DFT results

Calculations on Se2S (No. 5) with r²SCAN+D3(BJ) (remark: doubtful: it relaxed to a cell whose proportions differ from the given one's by over 8%) yield an average volume per atom of 26.3 Å³/atom.
Calculations on MoO3 (No. 182) with LDA+U yield a calculated VBM–CBM gap of 1.01 eV. In the lab, MoO3 (Pnma) shows a band gap of 2.9 eV (direct).
With HISS, we obtain for ZrTi2InB (P4/mmm) a calculated VBM–CBM gap of 0.00 eV.
Calculations on tetrataenite (NiFe) with DFT-LDA yield an average volume per atom of 10.3 Å³/atom. When NiFe (P4/mmm) is measured, the volume is 11.49 Å³/atom (diffraction).
Calculations on MgZr2Ti (No. 123) with r²SCAN yield an average volume per atom of 21.6 Å³/atom.
With GGA-PBEsol, we obtain for TiWC (I41md) a calculated VBM–CBM gap of 0.00 eV.
Calculations on AuGaS2 (No. 122) (in the unit cell of AgGaS2) with HSE yield a calculated smallest direct gap of 0.961 eV.
Calculations on TaRu2Si (P4/mmm) with SCAN+rVV10 yield an average volume per atom of 13.7 Å³/atom.
Calculations on Ag3TaS2Te2 (No. 5) with mBEEF yield an average volume per atom of 27.9 Å³/atom.
Calculations on beta-brass (ZnCu) (Pm-3m) with PET-OMat-S (machine-learned potential) yield an average volume per atom of 13.0 Å³/atom. When it is measured, the volume is 12.77 Å³/atom (diffraction).
Calculations on NaAgMgSnS4 (No. 82) with GGA-PBEsol (remark: without LO-TO splitting) yield a highest Γ-point phonon frequency of 343 cm-1.
Calculations on RbKLaYO4 (No. 10) with DFT-LDA yield a relative permittivity εr (electronic contribution, averaged over directions) of 3.796 and a mean long-wavelength refractive index of 1.948.
Calculations on TiAlGe (No. 189) (in the unit cell of ScAlGe) with HSE yield a total magnetic moment per atom of 0.28 μ_B/atom.
Calculations on TiVN (No. 129) with GGA-PBEsol yield a density of states within about 0.2 eV of the Fermi energy of 0.464 states/eV per atom, a Voigt–Reuss–Hill shear modulus of 137.2 GPa, an isotropic Young's modulus in the Voigt–Reuss–Hill (VRH) scheme of 346.6 GPa, an elastic stiffness coefficient c11 of 402.1 GPa, an elastic stiffness coefficient c12 of 187.3 GPa and an elastic stiffness coefficient c13 of 143.2 GPa.
With GGA-PBEsol, we obtain for ordered Cs0.25Rb1.75Te (No. 6) a formation enthalpy of -0.98 eV per atom.
With GGA-PBEsol, we obtain for MoZn7 (No. 225) an electrical resistivity at 300 K of 17.7 uOhm cm.